Crystal; Symmetry; System; measured; Theory; Result
6H-perovskite Ba3CaRu2O9; -; neutral Ba vacancy (V_Ba) (site 1 of 2), vs. pure elements, 30 atoms/cell; -; r2SCAN; ΔEf 8.20 eV
chalcopyrite CuGaSe2; I-42d; (110) surface, 4.0 Å film; CuGaSe2 (I-42d): electron affinity = 4 eV; LDA; conduction band minimum below the vacuum level 4.10 eV
ordered InTe0.5Se0.5; P6_3mc; free-standing 2D crystal, 2-layer slab; -; r²SCAN+D3(BJ); "nearest-neighbor distance averaged over all atoms 2.741 Å; vertical distance between the top and bottom atoms 14.16 Å; average spacing between adjacent layers 8.735 Å"
Ta2NbN3; P-62m; (10-10) slab, thickness t = 4.5 Å; -; PBEsol; surface energy γ 3.66 J m⁻²
Pb3Cd2Te5; C2/m; -; -; PET-OMAD-S (machine-learned potential); atomic volume 30.6 Å³ per atom
SnGe2SiO8; C2; Sb incorporated on the Ge sublattice (Sb_Ge), substituted fraction x = 1/4; -; PBEsol; "unit-cell edge length a 6.888 Å; b lattice parameter 7.109 Å; cell parameter along the c axis 7.801 Å; mean dopant-site bond length (CN = 4) 1.985 Å; change in cell volume per atom 4.159 %"
GaAl3O6; R3; neutral Al vacancy (site 3 of 3), 70-atom cell; -; PBEsol; "total magnetization of the cell 3 Bohr magnetons; largest atomic spin magnetic moment 0.232 Bohr magnetons"
alpha-SnO; -; free-standing 2D crystal, layer count 1; SnO (P4/nmm): optical gap = 4.2 eV (nanostructure, 1 layer, electron energy-loss onset); LDA; calculated E_gap 2.99 eV
ordered Si1.5Ge0.5C; C2; (100) slab, thickness t = 5.1 Å; -; LDA; calculated E_gap 0.00 eV
ZnS; Cm; neutral S vacancy (V_S) (site 3 of 5), 30-atom supercell, S-rich conditions; -; SevenNet-l3i5 (machine-learned potential); ΔEf 3.93 eV
monoclinic AlNbO4; -; (100) slab, thickness t = 11.7 Å; -; HSE06; calculated E_gap 4.87 eV
BP; P-6m2; free-standing 2D crystal, 4-layer slab; -; rev-vdW-DF2; cleavage energy Ecl 0.39 J m⁻²